Calculated properties

2H-MoTe2 in P63/mmc, shear strain of +1.2% between the [11-20] and [0001] directions by vdW-DF-cx (remark: without LO-TO splitting) -> ω_max(Γ) 292 cm^-1; vs experiment: unstrained MoTe2 (P63/mmc): highest zone-centre phonon 290 cm⁻¹ (micro-Raman)
IrPd3Al4 in P4/mmm by PBEsol -> cell volume per atom 14 A^3/atom
ordered Mg0.375Zn0.625S0.875Se0.125 in P3m1 by PET-MAD-S 1.6 (machine-learned potential) -> cell volume per atom 21 A^3/atom
Na4AuBr3 in Cmmm by HSE06 -> minimum optical phonon frequency ω_min at the Γ point (imaginary modes negative) 39.71 cm^-1
ordered Hg0.5Zn0.5Se0.75Te0.25 in C2 by HSE06 -> calculated energy gap 0.9 eV
TaZr3Ti2N6 in P-3m1 by r²SCAN -> calculated energy gap 0.0 eV
ordered W0.5Mo0.5Ge2 in Cmmm by r²SCAN -> a-axis length 4.697 Å, b lattice parameter 8.186 Å, length of lattice vector c 4.696 Å, calculated density 10.49 g cm⁻³, average nearest-neighbor distance 2.667 Å
Ba4MgAl in P4/mmm by WC+SOC -> calculated energy gap 0.0 eV
Ni3Fe in I4/mmm by PBEsol -> cell volume per atom 11 A^3/atom; vs experiment: Ni3Fe (Pm-3m): volume 11.14 Å³/atom (diffraction)
LiCa2NS in P4/mmm by LDA -> E_form -1.6 eV atom⁻¹
RuGa2 in Fddd, on the lattice of RuAl2 by r²SCAN -> average nearest-neighbor distance 2.573 Å, average Ga-site bond length (10 nearest neighbors) 2.645 Å
BaPt2Al2 in I4/mmm by r2SCAN+SOC -> calculated energy gap 0.0 eV
RuGe2 in C2/m by HSE06 (remark: without LO-TO splitting) -> ω_max(Γ) 349 cm^-1
ordered MgS0.5Te0.5 in P3m1, under biaxial strain of +2.25% in the (0001) plane, other dimensions fixed by HSE06 -> calculated energy gap 2.4 eV
ordered Zr0.5Ti0.5Al3 in P-6m2 by PBEsol+DMFT -> max. long-lived d moment (PM state) 0.196 μ_B, maximum equal-time d-shell moment 1.674 μ_B, quasiparticle mass enhancement 1/Z 1.072
Rh2In3 in P-3m1 by MACE-MPA-0 (machine-learned potential) -> bulk modulus B0 97 GPa